L21 LuCu2In / RPBE / formation energy: -0.28 eV/atom
4H-SnS2 (space group P63mc) / LAK (remark: doubtful: it includes the strain energy of another functional's geometry) / formation energy: -0.50 eV/atom; vs measured: SnS2 (P-3m1): formation enthalpy = -40 kcal/mol (298 K)
FeCoB2 (space group Cc) / DFT (r2SCAN) (remark: doubtful: it includes the strain energy of another functional's geometry) / formation energy: -0.22 eV/atom
Li8HfO6 (space group R-3, rhombohedral) / SevenNet-l3i5+D3(BJ) (machine-learned potential) / formation energy: -2.36 eV/atom
ZnSiN2 (space group R3m) / PET-OMAD-S (machine-learned potential) / formation energy: -0.63 eV/atom
ordered Ta0.5Nb0.5WAl6 (space group Pmmm, orthorhombic) / LAK (remark: doubtful: it includes the strain energy of another functional's geometry) / formation energy: -0.29 eV/atom
TiZr2TaSi4 (space group Pmm2, orthorhombic) / MACE-MPA-0 (machine-learned potential) / formation energy: -0.48 eV/atom
Bi2TiScO6 (space group Amm2, orthorhombic) / AM05 / formation energy: -2.21 eV/atom
Si5C4Ge (space group R3m) / DFT-PBEsol / formation energy: -0.02 eV/atom
Zr2CSn MAX phase / PET-OMAD-S (machine-learned potential) / formation energy: -0.90 eV/atom
CoTaN2 (space group P-6m2) / PET-OMat-S (machine-learned potential) / formation energy: -0.35 eV/atom
GaInO3 (space group P63/mmc, hexagonal) / DFT (r2SCAN) / formation energy: -1.97 eV/atom
HfSnS3Se (space group P3m1, trigonal) / PBE+D3(BJ) / formation energy: -1.02 eV/atom
Li2TbMn6Cu3 (space group Ama2, orthorhombic) / DFT-PBE / formation energy: 0.19 eV/atom
LaAlTe3 (space group P3m1) / MACE-MPA-0+D3(BJ) (machine-learned potential) / formation energy: -0.82 eV/atom
gamma-silicon nitride / rSCAN (remark: doubtful: it includes the strain energy of another functional's geometry) / formation energy: -1.18 eV/atom; vs measured: formation enthalpy = -776 kJ/mol, or -1.149 eV/atom (powder, oxide melt drop solution calorimetry)